DFT results

Calculations on AlB [Im-3, no. 204] with r2SCAN yield a volume per atom of 15.2 Å^3/atom.
With r2SCAN, we obtain for Mg6As [Pm, no. 6] a volume per atom of 22.5 Å^3/atom.
Calculations on GeAs2S5 [Pba2, no. 32] with r²SCAN+rVV10 yield a volume per atom of 24.0 Å^3/atom.
Calculations on V3O5 (trivanadium pentoxide) [Cmcm, no. 63] with r²SCAN+U yield a volume per atom of 11.2 Å^3/atom. Experimentally, V3O5 (C2/c) has a volume of 10.17 Å³/atom (diffraction).
With r2SCAN, we obtain for chalcopyrite-type LiPN2 a volume per atom of 9.3 Å^3/atom. Experimentally, it has a volume of 9.31 Å³/atom (diffraction).
With r²SCAN+rVV10, we obtain for SnCa2S4 [Cmmm, no. 65] a volume per atom of 24.9 Å^3/atom.
Calculations on Au3Ta [Pm-3m, no. 221] with r²SCAN+rVV10 yield a volume per atom of 17.6 Å^3/atom.
With r²SCAN+rVV10, we obtain for Ru4Si5O20 [C2, no. 5] a volume per atom of 11.5 Å^3/atom.
Calculations on Ga10Ag15P13 [P3, no. 143] (treated as non-magnetic) with r²SCAN+rVV10 yield a volume per atom of 18.9 Å^3/atom.
With r²SCAN+rVV10, we obtain for Zr3Sc3Si2P4S24Cl [P1, no. 1] a volume per atom of 23.1 Å^3/atom.
With r2SCAN, we obtain for ZrAu4O4 [P1, no. 1] a volume per atom of 14.4 Å^3/atom.
With r²SCAN+rVV10, we obtain for BiZn2Au [Cm, no. 8] a volume per atom of 20.1 Å^3/atom.
Calculations on Bi2O3 (bismuth(III) oxide) [P212121, no. 19] with r2SCAN yield a volume per atom of 15.8 Å^3/atom. As measured, Bi2O3 (P-421c) has a volume of 16.88 Å³/atom (diffraction).
With r2SCAN, we obtain for AlNbTi4 [Pmma, no. 51] a volume per atom of 17.0 Å^3/atom.
Calculations on Na3K2B3 [I4/mmm, no. 139] with r2SCAN yield a volume per atom of 33.9 Å^3/atom.
With r²SCAN+rVV10, we obtain for MnOF [Pmmn, no. 59] a volume per atom of 10.8 Å^3/atom.
Calculations on Sr3O2 [P4/nmm] with r2SCAN yield a volume per atom of 23.4 Å^3/atom.
Calculations on MoAu2PtO6 [P2/c, no. 13] with r2SCAN yield a volume per atom of 15.0 Å^3/atom.
Calculations on Zn3GeO5 [C2/m, no. 12] with r2SCAN yield a volume per atom of 10.4 Å^3/atom.
Calculations on Nb3C [Pnma] with r2SCAN yield a volume per atom of 14.6 Å^3/atom.
With r²SCAN+rVV10, we obtain for Sn3CrP4 [P-1, no. 2] a volume per atom of 20.5 Å^3/atom.
Calculations on Sc4B3Bi [P-6m2, no. 187] with r2SCAN yield a volume per atom of 16.6 Å^3/atom.
Calculations on SnHfCo2O6 [R3, no. 146] with r²SCAN+U+rVV10 yield a volume per atom of 11.3 Å^3/atom.
Calculations on InGeSi [P-3, no. 147] with r2SCAN yield a volume per atom of 23.6 Å^3/atom.